We ran N12 on HgZnSSe [Cm, no. 8] and found that its V/N is 24.0 A^3/atom.
We ran DFT-r2SCAN on the lanthanum nickel telluride La5NiTe2 [Pbam, no. 55] and found that its V/N is 30.9 A^3/atom.
We ran DFT-PBEsol on intermetallic CoNi2Cu2 [P-3m1, no. 164] and found that its V/N is 10.7 A^3/atom.
When Ba2SiO2S2 [P21/m, no. 11] is calculated with DFT-HSE06, the V/N is 22.2 A^3/atom.
When TiRuNiPt [Pmmm] is calculated with DFT-r2SCAN, the V/N is 13.5 A^3/atom.
When intermetallic Sr3Ni3Ga4 [R3m, no. 160] is calculated with DFT-PBEsol, the V/N is 20.8 A^3/atom.
We ran DFT-r2SCAN on Ta2WMo6 [C2/m] and found that its V/N is 16.1 A^3/atom.
We ran DFT-r2SCAN on intermetallic Ca3Mg4Y2 [P-3m1, no. 164] and found that its V/N is 30.7 A^3/atom.
We ran SevenNet-0 (machine-learned potential) on intermetallic MoPt3Cu2 [P4/mmm, no. 123] and found that its V/N is 14.4 A^3/atom.
We ran SevenNet-0 (machine-learned potential) on intermetallic LaMnIn5 [P4/mmm, no. 123] and found that its V/N is 25.0 A^3/atom.
When SrCaCo4GaB3 [C2, no. 5] is calculated with DFT-r2SCAN, the V/N is 13.7 A^3/atom.
When WPd5Cu4 [P4/mmm] is calculated with PET-OMAD-S (machine-learned potential), the V/N is 13.4 A^3/atom.
We ran MACE-MPA-0 (machine-learned potential) on the copper iron tin sulfide Cu2FeSnS4 [I-42m, no. 121] (remark: not the ground state) and found that its V/N is 20.1 A^3/atom. As measured, it has a volume of 19.91 Å³/atom (diffraction).
When the potassium gold zirconium telluride K2Au2ZrTe4 [C222, no. 21] is calculated with SevenNet-l3i5 (machine-learned potential), the V/N is 34.7 A^3/atom.
We ran DFT-PBEsol on AlGeP [P3m1] and found that its V/N is 21.4 A^3/atom.
When intermetallic Fe4Co3 [I4/mmm, no. 139] is calculated with PET-OMat-S (machine-learned potential), the V/N is 11.5 A^3/atom.